crystal	symmetry	case	theory	theoretical minimum direct energy gap [eV]	measured
half-Heusler ZrNiSn	F-43m	-	HSE06+D3	1.21	smallest direct gap 1.0 eV (half-Heusler, single crystal, optical reflectivity with Kramers-Kronig analysis)
Ba6SbB3S12	#14	-	PBE+D3	2.50	-
scheelite SrWO4	I41/a	-	HSE06+D3	6.17	-
LiBH4	Pnma	-	r2SCAN+D3	7.49	-
chalcopyrite magnesium silicon phosphide	#122	on the r2SCAN structure	r2SCANh	2.09	band gap 2.34 eV (chalcopyrite, UV-vis-NIR transmittance)
monoclinic CuF2	P21/c	-	DFT-PBEsol	0.72	-
Ba2B10O17	#2	on the r2SCAN structure	G0W0@HSE06	9.56	-
In4Se3	Pnnm	-	r2SCAN+D4	0.54	band gap 0.65 eV
tetratitanium heptoxide	#2	-	PBE0	2.32	-
Hg3AsS4Cl	P63mc	on the r2SCAN structure	G0W0@r2SCAN, plus r2SCAN's shift by spin-orbit coupling	3.01	-
H4B2O4	P21/c	-	PBE0	7.19	-
β-NaFeO2-type lithium indium sulfide	-	on the r2SCAN structure	HLE17	2.92	band gap 3.57 eV (orthorhombic wurtzite-type (beta-NaFeO2 type), single crystal, 300 K, optical absorption edge)